DFT results

## cubic ordered Mg0.25Cd0.75Se (P-43m)
GGA-PBEsol results
mean atomic volume: 27.7 Å^3/atom

## half-Heusler TaIrGe, (110)-plane biaxial strain: +2.4%
GGA-PBEsol results
computed E_gap: 0.83 eV
observed: unstrained TaIrGe (cubic half-Heusler (LiAlSi-type), F-43m): band gap 1.64 eV (ceramic, 300 K, UV-vis diffuse reflectance)

## tetragonal Sc2HfCdC (P4/mmm), cell parameters taken from Sc2HfInC
GGA-PBEsol results
⟨d_NN⟩: 2.426 Å
⟨d_NN⟩ (Cd site, 12-fold coordination): 3.169 Å

## hexagonal LaPdSi (P-6m2), under uniaxial strain of -2.4% in the [1-100] direction
r²SCAN results
average strain perpendicular to the loading direction: 0.983 %